## YMn2C2 (space group I4/mmm), spins alternating (100) planes
PBEsol+SOC results
net magnetic moment: 0.0 μB/atom

## RuPd3Co2Si3 (space group Amm2, No. 38)
BEEF-vdW results
net magnetic moment: 0.3 μB/atom

## SnV2S5Te (space group P3m1), +1.5% biaxial strain in the (0001) plane
r²SCAN+D3(BJ) results
net magnetic moment: 0.2 μB/atom

## Nb2Co7 (space group C2/m, No. 12)
MGGAC results
net magnetic moment: 1.1 μB/atom

## MoMnAs (space group P4/nmm), +3% uniaxial strain along [100], other dimensions held
r2SCAN results
net magnetic moment: 0.0 μB/atom

## NiCoSi (space group P4/nmm), on the lattice of RuCoSi
vdW-DF-C09 results
net magnetic moment: 0.0 μB/atom

## CoNi2Zn (space group P4/mmm, No. 123)
WC results
net magnetic moment: 0.6 μB/atom

## Cr4MoN3 (space group P6_3/mmc, No. 194)
LDA results
net magnetic moment: 0.0 μB/atom

## TiCoCuNi (space group F-43m, No. 216), keeping the TiCoCuAl lattice
revTPSS results
net magnetic moment: 0.2 μB/atom

## SrCuCrS3 (space group Cmcm), spins up-up-down
PBEsol+U results
net magnetic moment: 0.2 μB/atom

## Fe2Pt7 (space group P-62m, No. 189)
r2SCAN results
net magnetic moment: 1.0 μB/atom

## CoAg4Cu3 (space group Pm, No. 6)
r2SCAN results
net magnetic moment: 0.0 μB/atom

## CaMoF6 (space group R-3m, No. 166)
PBEsol results
net magnetic moment: 0.2 μB/atom

## CaCo3CuB (space group P6/mmm), -1.5% biaxial strain in the (0001) plane
r2SCAN results
net magnetic moment: 0.5 μB/atom

## VHf3S4Te4 (space group P3m1), +2.4% shear strain between [11-20] and [0001]
r²SCAN+rVV10 results
net magnetic moment: 0.1 μB/atom

## Mn3Co3Ni2 (space group Immm), +3% biaxial strain in the (100) plane
HSE12s results
net magnetic moment: 2.3 μB/atom

## PtNi6Au (space group P4/mmm, No. 123)
MS1 results
net magnetic moment: 0.6 μB/atom

## Co2Pt2Ni (space group Imm2, No. 44), under biaxial strain of -0.75% in the (001) plane
r2SCAN results
net magnetic moment: 1.1 μB/atom

## TiMnTe4 (space group C2/m, No. 12), under biaxial strain of +1.6% in the (100) plane
rev-vdW-DF2 results
net magnetic moment: 0.5 μB/atom

## C4H12Br4FeP (space group F-43m), at 0.5 GPa
HISS results
net magnetic moment: 0.2 μB/atom

## Y2Mn3CoSi4 (space group P-4m2, No. 115)
r2SCAN results
net magnetic moment: 0.7 μB/atom

## U3ReO12 (space group Im-3m)
HSE06 results
net magnetic moment: 0.1 μB/atom

## Ce2GeCl2 (space group P-3m1), at 6 GPa
HSE06+D3(BJ) results
net magnetic moment: 0.4 μB/atom

## GdMn2Si2 (space group I4/mmm, No. 139), +1.6% equibiaxial strain in (001), other strain components zero
PBEsol results
net magnetic moment: 2.1 μB/atom
expt.: unstrained GdMn2Si2 (ThCr2Si2 type, I4/mmm): saturation moment per atom 0.874 μB (powder, 4.2 K, at 20 kOe, Faraday method)

## Fe10CoPt (space group P-1, No. 2)
PBEsol results
net magnetic moment: 2.3 μB/atom

## CaMnF6 (space group P312)
vdW-DF-cx results
net magnetic moment: 0.4 μB/atom

## HfFe5 (space group F-43m)
WC results
net magnetic moment: 1.6 μB/atom

## TiMoS2Te2 (space group P-6m2, No. 187), keeping the ZrMoS2Te2 lattice
HSE06 results
net magnetic moment: 0.0 μB/atom

## cubic BaFeO3
TM results
net magnetic moment: 0.7 μB/atom
expt.: saturation moment per atom 0.7 μB (cubic perovskite, powder, in a saturating field, magnetisation)

## FeCo8 (space group I4/mmm, No. 139), uniaxially strained by +1% along [110]
PBEsol results
net magnetic moment: 1.7 μB/atom

## MnAlSn (space group P4/nmm, No. 129), AFM ↑↑↓↓
LDA results
net magnetic moment: 0.0 μB/atom

## PrCoSi (space group P4/nmm, No. 129)
PBEsol+U results
net magnetic moment: 0.8 μB/atom